Calculated properties

| compound | symmetry | experiment | functional | lattice constant a [Å] | lattice constant b [Å] | lattice constant c [Å] |
|---|---|---|---|---|---|---|
| Rb3Ti3O(PO4)3(P2O7) | Pca21, No. 29 | a = 18.297, b = 6.304, c = 14.794 Å (orthorhombic, single crystal, 296.15 K, single-crystal XRD, on the paper's own axes) | vdW-DF-cx | 18.359 | 6.326 | 14.850 |